{"compound": "K₄Sr₄AsPBi₂", "space_group": "#107", "method": "PBEsol", "volume [Å³ per atom]": 40.1}
{"compound": "BaSr₂CaO₄", "space_group": "#65", "method": "PBEsol+D3(BJ)", "volume [Å³ per atom]": 16.4}
{"compound": "NbIrSi", "space_group": "#216", "method": "LDA", "volume [Å³ per atom]": 16.7, "experiment": "NbIrSi (Pnma): volume 14.76 Å³/atom (diffraction)"}
{"compound": "AgY₂ScC", "space_group": "#123", "method": "HSE06", "volume [Å³ per atom]": 21.8}
{"compound": "CuAl₆Si₂", "space_group": "#189", "method": "PBEsol", "volume [Å³ per atom]": 15.6}
{"compound": "Sc₂SSe₂", "space_group": "#71", "method": "PBEsol", "volume [Å³ per atom]": 22.2}
{"compound": "Nb4AuSiC2", "space_group": "P-6m2", "method": "PBEsol", "volume [Å³ per atom]": 14.2}
{"compound": "Ru₃Co₂Al₅", "space_group": "#10", "method": "PBEsol", "volume [Å³ per atom]": 12.5}
{"compound": "Rb₂FCl", "space_group": "#166", "method": "PBEsol+D3", "volume [Å³ per atom]": 27.5}
{"compound": "SrMg₂PtIn", "space_group": "#107", "method": "PET-OMat-S (machine-learned potential)", "volume [Å³ per atom]": 25.3}
{"compound": "In₄AsSb₃", "space_group": "#25", "system": "under biaxial strain of +2% in the (001) plane", "method": "PET-OMat-S (machine-learned potential)", "volume [Å³ per atom]": 35.3}
{"compound": "delafossite AgGaO₂", "space_group": "#166", "system": "under biaxial strain of -1% in the (0001) plane", "method": "PET-OMAD-S (machine-learned potential)", "volume [Å³ per atom]": 11.7, "experiment": "unstrained AgGaO2 (Pna21): volume 13.59 Å³/atom (293 K, diffraction)"}
{"compound": "LiGaSe₂", "space_group": "#115", "method": "r2SCAN+D3(BJ)", "volume [Å³ per atom]": 22.7, "experiment": "LiGaSe2 (Pna21): volume 22.98 Å³/atom (diffraction)"}
{"compound": "Cu₂Ga₃", "space_group": "#164", "method": "PBEsol+D3(BJ)", "volume [Å³ per atom]": 14.4}
{"compound": "LaPtTe", "space_group": "#187", "method": "rev-vdW-DF2", "volume [Å³ per atom]": 25.8}
{"compound": "B2NP", "space_group": "P-4m2", "method": "vdW-DF2", "volume [Å³ per atom]": 9.0}